With PW91, we obtain for orthorhombic SnHgSeTe [Pmm2] (under uniaxial strain of -2% in the [001] direction) an electronic DOS in a window of about ±0.2 eV centered on the Fermi energy of 0.200 states/eV per atom and an average Fermi velocity of 6.727 10⁵ m/s.

Calculations on trigonal AuCu2 [P-3m1] (under uniaxial strain of -1% in the [0001] direction) with EAM (force field) yield an average volume per atom of 13.1 Å3/atom.

With PBE, we obtain for a sheet of Mo2S3Se a mean in-plane stiffness (2D Young's modulus) of 118.7 N/m.

Calculations on CdZn4S5 [R3m] (+0.75% uniaxial strain along [0001]) with PET-MAD-S 1.6 (machine-learned potential) yield an E(ε) − E(0) of 0.439 meV per atom and a uniaxial tensile stress (negative in compression) of 0.879 GPa.

With PW91, we obtain for B11 ZrAg an electronic DOS in a window of about ±0.2 eV centered on the Fermi energy of 0.564 states/eV per atom and an average Fermi velocity of 4.772 10⁵ m/s.

With PBE, we obtain for tetragonal BaSrNb2O6 [P4/mmm] (-2.25% biaxial strain in (001), no Poisson relaxation) (remark: doubtful: it includes the strain energy of another functional's geometry) an E(ε) − E(0) of 53.70 meV per atom.

With PBE, we obtain for rhombohedral calcium cyanamide [R-3m] (under uniaxial strain of +1.2% in the [11-20] direction) (remark: without LO-TO splitting) a highest optical phonon frequency at Γ of 2047 cm⁻¹. Experimentally, unstrained CaCN2 (R-3m) has a highest zone-centre phonon of 2031 cm⁻¹ (powder, IR absorption).

Calculations on monoclinic TiTaMoSi6 [P2] with PBEsol yield an average volume per atom of 13.8 Å3/atom.

With PBEsol+D3(BJ), we obtain for rhombohedral LiAsSe2 [R-3m] (remark: doubtful) a m_h* (harmonic average over directions) of 0.416 m0.

With PBEsol, we obtain for HfSiO4 [P-3m1] (remark: doubtful: it includes the strain energy of another functional's geometry) a heat of formation of -2.82 eV per atom. As measured, HfSiO4 (hafnon (zircon structure), I41/amd) has a formation enthalpy of -2050.6 kJ/mol (298 K, drop solution calorimetry).

With PBEsol, we obtain for NiCdSn8 [C222] an average volume per atom of 24.4 Å3/atom.

Calculations on Ruddlesden-Popper Sr2MoO4 (under biaxial strain of +1.5% in the (001) plane) with PBEsol yield an electronic DOS in a window of about ±0.2 eV centered on the Fermi energy of 0.440 states/eV per atom, an E(ε) − E(0) of 5.979 meV per atom and a mean in-plane normal stress in the tension-positive convention of 4.310 GPa.